DFT results

According to r²SCAN+D3(BJ), hexagonal bismuth selenobromide (BiSeBr) (space group P6₃mc, #186) (+2.25% biaxial strain in the (0001) plane) has a theoretical band gap of 1.52 eV. Measurements on unstrained BiSeBr (Pnma) find an optical gap of 1.5 eV (light polarised E parallel to c). According to DFT (PBEsol), rhombohedral Cd₄Se₅Zn (space group R3m, #160) has an elastic-constant Debye temperature T_D of 193.7 K. At the TM level, Heusler Co₂FeSn (space group Fm3̄m, #225) shows a DOS near E_F (about ±0.2 eV) of 0.824 states/eV per atom, an average band velocity magnitude at E_F of 2.703 10⁵ m/s, a DOS spin polarization near E_F of -61.62 % and a max. atomic spin moment m_s of 3.004 μB. At the PET-OMat-S (machine-learned potential) level, rhombohedral Pd₆Se₃Te (space group R3, #146) shows a heat of formation of -0.31 eV per atom. According to DFT-LDA, rhombohedral GeSi₇ (space group R3m, #160) (on the lattice of SnSi7) has a theoretical lowest direct bandgap of 1.058 eV. At the DD-r²SCANH level, zircon-type yttrium orthovanadate shows a theoretical band gap of 5.56 eV. Experiment gives YVO4 (I41/amd) an optical gap of 4.0 eV (approximate absorption edge). At the rev-vdW-DF2 level, CaBi2S4 (space group R-3m) (remark: without LO-TO splitting) shows a maximum zone-center phonon frequency (no LO-TO splitting) of 272 cm-1. According to vdW-DF3-opt1, monoclinic arsenic sulfoiodide (AsSI) (space group P2₁/m, #11) (on the lattice of AsSBr) has a theoretical lowest direct bandgap of 1.283 eV. At the DFT (r2SCAN) level, In3Al2NP4 (space group Imm2) shows a hole conductivity effective mass (directional harmonic mean) of 0.407 m₀. At the DFT (r2SCAN) level, tetragonal CaS₂Sn (space group P4/mmm, #123) (remark: doubtful: the k-mesh, or the interpolation on it, may be too coarse) shows a cell volume per atom of 23.9 Å³/atom. According to PBEsol+D3(BJ), chalcopyrite-type zinc silicon phosphide (+1% biaxial strain in the (001) plane) has a theoretical band gap of 1.08 eV. In the lab, ZnSiP2 (chalcopyrite, I-42d) shows a band gap of 2.1 eV (earlier experiments on single crystals). At the MACE-MPA-0 (machine-learned potential) level, Ta2Cr3Mn (space group R-3m) shows an elastic stiffness coefficient c44 of 62.62 GPa, a ν_VRH of 0.362, a longitudinal wave speed c_L in a polycrystal of 5.343 km s⁻¹, a polycrystalline shear wave velocity of 2.486 km s⁻¹ and an elastic-constant Debye temperature T_D of 348.7 K. At the DFT-LDA level, tetragonal Hf₃In₂Ru (space group P4/mmm, #123) shows a cell volume per atom of 19.1 Å³/atom. According to DFT (PBEsol), AuInSn (space group P4/nmm) has a heat of formation of -0.13 eV per atom. At the hybrid DFT (HSE06) level, Sn6SiO8 (space group F-43m) (remark: without LO-TO splitting) shows a maximum zone-center phonon frequency (no LO-TO splitting) of 833 cm-1. According to rev-vdW-DF2, tetragonal AsGaNi₆ (space group P4/mmm, #123) has a cell volume per atom of 11.3 Å³/atom. At the DFT (r2SCAN) level, orthorhombic AuCu₃ (space group Pmmm, #47) shows a bulk resistivity at room temperature of 2.9 μΩ-cm. When AuCu3 (Pm-3m) is measured, the resistivity is 5.5 μΩ cm (equilibrium atomic order at 150 C; measurement temperature not clearly stated). According to DFT (PBEsol), rhombohedral Al₂AsSb (space group R3̄m, #166) (remark: without LO-TO splitting) has a maximum zone-center phonon frequency (no LO-TO splitting) of 297 cm-1. According to LAK, PdAu2Zn2 (space group R-3m) (remark: doubtful: it includes the strain energy of another functional's geometry) has a heat of formation of -0.25 eV per atom. At the DFT (PBEsol) level, orthorhombic AgAlSr₂ (space group Amm2, #38) shows a lowest zone-center optical phonon frequency (negative if imaginary) of 75.07 cm-1, a λ_ep of 0.406 and an electronic mean free path ℓ at room temperature of 5.756 nm. According to rVV10, tetragonal PSiTe₂Ti₂ (space group P4̄m2, #115) (on the lattice of Hf2SiPTe2) (remark: doubtful; without LO-TO splitting) has a maximum zone-center phonon frequency (no LO-TO splitting) of 347 cm-1. According to hybrid DFT (HSE06), Ta2Ru2CN3 (space group Pmm2) (remark: doubtful: it includes the strain energy of another functional's geometry) has a heat of formation of -0.27 eV per atom. According to PET-OMat-S+D3(BJ) (machine-learned potential), tetragonal lead(IV) chloride (PbCl₄) (space group I4̄2m, #121) (at 6 GPa) has a cell volume per atom of 23.7 Å³/atom. As measured, PbCl4 (C2/c) at ambient pressure has a volume of 30.40 Å³/atom (150 K, diffraction). At the MS-B86bl level, tetragonal BInN₂ (space group P4̄m2, #115) (at 3 GPa) shows a cell volume per atom of 10.0 Å³/atom. According to r²SCAN+SOC, orthorhombic NiPdTi₅V (space group Pmm2, #25) (+4.5% biaxial strain in the (100) plane, other dimensions held) has a DOS near E_F (about ±0.2 eV) of 1.146 states/eV per atom, an elastic strain energy of 59.89 meV per atom and an average of the two in-plane principal stresses (tension taken as positive) of 12.74 GPa. According to r²SCAN+D3(BJ), hexagonal Mo₃S₈W (space group P6̄m2, #187) (remark: doubtful) has a conduction-band effective mass of 0.64 m₀. At the r²SCAN+D3(BJ)-ATM level, rhombohedral aluminum carbide shows an average electronic part of the relative permittivity of 7.238, a zero-frequency electronic refractive index (directional average) of 2.690 and a double refraction (n_e − n_o) of 0.201. In experiments on it, the refractive index is 2.7 (at 589 nm, single value). At the MACE-MPA-0 (machine-learned potential) level, monoclinic Cd₃Se₃TeZn (space group Cm, #8) shows a bulk modulus K of 41 GPa. According to DFT-LDA, rhombohedral Hg₃STe₃Zn (space group R3m, #160) (remark: doubtful: the gap is so narrow that the bands may be crossed or inverted) has a theoretical band gap of 0.06 eV. According to hybrid DFT (HSE06), rhombohedral LaPd₂Sn (space group R3̄m, #166) has a lowest zone-center optical phonon frequency (negative if imaginary) of 47.27 cm-1. At the DFT (PBEsol) level, 15R-SiC (space group R3m) (at 15 GPa) shows a low-frequency dielectric constant of 10.3. Experiment gives SiC (15R, R3m) at ambient pressure a static permittivity of 9.7 (in the basal plane). According to hybrid DFT (HSE06), β-PtO2 (space group Pnnm) (-4.5% uniaxial strain along [001]) has a lattice parameter along the a axis of 4.609 Å, a unit cell dimension b of 4.552 Å, a lattice constant c of 2.982 Å, a volumetric mass density of 12.05 g/cc, an average nearest-neighbour interatomic distance of 1.980 Å and a shortest O–neighbor distance in the first coordination shell of 1.980 Å. In the lab, PtO2 (Pnnm) shows a = 4.484, b = 4.539, c = 3.136 Å (experimental value quoted from Range et al. 1987, on the paper's own axes). In the lab, unstrained PtO2 (phase not stated) shows a density of 10200 kg/m³ (298 K).